At the MACE-MPA-0+D3(BJ) (machine-learned potential) level, Sn₂S₃Te in R3̄m shows an elastic constant C44 of 21.47 GPa, a Poisson's ratio (Hill average) of 0.283, a longitudinal speed of sound in a polycrystal of 3.713 km/s, a transverse speed of sound in a polycrystal of 2.041 km/s and an elastic Debye temperature of 231.8 K. According to DFT-PBEsol, PbSnSSe in R3m has an elastic constant C44 of 49.03 GPa, a Poisson's ratio (Hill average) of 0.256, a longitudinal speed of sound in a polycrystal of 3.810 km/s, a transverse speed of sound in a polycrystal of 2.182 km/s and an elastic Debye temperature of 241.0 K. According to DFT-r2SCAN, NbN in I41md has an elastic constant C44 of 220.9 GPa, a Poisson's ratio (Hill average) of 0.203, a longitudinal speed of sound in a polycrystal of 8.974 km/s, a transverse speed of sound in a polycrystal of 5.475 km/s and an elastic Debye temperature of 812.7 K. Experimentally, NbN (hexagonal epsilon-NbN, P63/mmc) has a Poisson's ratio of 0.272 (ceramic, 300 K, ultrasonic interferometry), a longitudinal speed of sound of 8.77 km/s (ceramic, 300 K, ultrasonic interferometry), a transverse speed of sound of 4.91 km/s (ceramic, 300 K, ultrasonic interferometry) and a Debye temperature of 738 K (ceramic, 300 K, from elastic constants, ultrasonic interferometry). According to SevenNet-0 (machine-learned potential), Al2PAs in R3m has an elastic constant C44 of 31.59 GPa, a Poisson's ratio (Hill average) of 0.309, a Vickers hardness (empirical estimate) of 5.463 GPa, a longitudinal speed of sound in a polycrystal of 6.605 km/s, a transverse speed of sound in a polycrystal of 3.472 km/s and an elastic Debye temperature of 411.8 K. According to MACE-MPA-0 (machine-learned potential), CdMgZn4O6 in R3 has an elastic constant C44 of 30.35 GPa, a highest zone-centre vibration of the computed cell of 524.1 cm⁻¹ and an energy of mixing from CdZn5O6 and CdMg5O6 in the R3 structure of -1.654 meV/atom. At the PET-OMat-S+D3(BJ) (machine-learned potential) level, Ga₈Te₂SeS₅ in P3m1 shows an elastic constant C44 of 8.70 GPa and a highest zone-centre vibration of the computed cell of 328.0 cm⁻¹. According to SevenNet-0 (machine-learned potential), ScNbInC in P6₃mc has an elastic constant C44 of 34.17 GPa, a Poisson's ratio (Hill average) of 0.354, a longitudinal speed of sound in a polycrystal of 5.189 km/s, a transverse speed of sound in a polycrystal of 2.469 km/s and an elastic Debye temperature of 321.5 K. According to EAM (force field), Co3NiPd4 in R-3m has an elastic constant C44 of 53.66 GPa, a highest zone-centre vibration of the computed cell of 263.2 cm⁻¹, an energy of mixing from CoPd and NiPd in the R-3m structure of 0.403 meV/atom, a Poisson's ratio (Hill average) of 0.352, a longitudinal speed of sound in a polycrystal of 5.023 km/s and a transverse speed of sound in a polycrystal of 2.401 km/s. At the PET-MAD-S 1.6 (machine-learned potential) level, In2AlPSb2 in P3m1 shows an elastic constant C44 of 22.19 GPa, a Poisson's ratio (Hill average) of 0.303, a Vickers hardness (empirical estimate) of 3.521 GPa, a longitudinal speed of sound in a polycrystal of 4.092 km/s, a transverse speed of sound in a polycrystal of 2.174 km/s and an elastic Debye temperature of 233.3 K. According to MACE-MPA-0 (machine-learned potential), Lu4ScGaAl2O12 in R3 has an elastic constant C44 of 79.06 GPa and a highest zone-centre vibration of the computed cell of 650.0 cm⁻¹. According to MACE-MPA-0+D3(BJ) (machine-learned potential), In₂SeS in P6₃mc has an elastic constant C44 of 14.52 GPa. According to PET-OMat-S (machine-learned potential), CuCrAsBr in R3m has an elastic constant C44 of 16.58 GPa, a Poisson's ratio (Hill average) of 0.345, a longitudinal speed of sound in a polycrystal of 3.687 km/s, a transverse speed of sound in a polycrystal of 1.792 km/s and an elastic Debye temperature of 218.4 K. At the PET-OMat-S (machine-learned potential) level, Ga₂Al₃P₄As in R3m shows an elastic constant C44 of 41.39 GPa. According to Tersoff (force field), Si₉C in R3m has an elastic constant C44 of 54.49 GPa. According to EAM (force field), Co₂PtNi₉ in P3̄m1 has an elastic constant C44 of 67.28 GPa, a highest zone-centre vibration of the computed cell of 314.2 cm⁻¹, a Poisson's ratio (Hill average) of 0.322, a longitudinal speed of sound in a polycrystal of 5.294 km/s, a transverse speed of sound in a polycrystal of 2.714 km/s and an elastic Debye temperature of 406.1 K. According to MACE-MPA-0 (machine-learned potential), Cd2SnGeO6 in R3 has an elastic constant C44 of 70.17 GPa, a highest zone-centre vibration of the computed cell of 675.5 cm⁻¹, a Poisson's ratio (Hill average) of 0.290, a longitudinal speed of sound in a polycrystal of 5.904 km/s, a transverse speed of sound in a polycrystal of 3.210 km/s and an elastic Debye temperature of 468.9 K.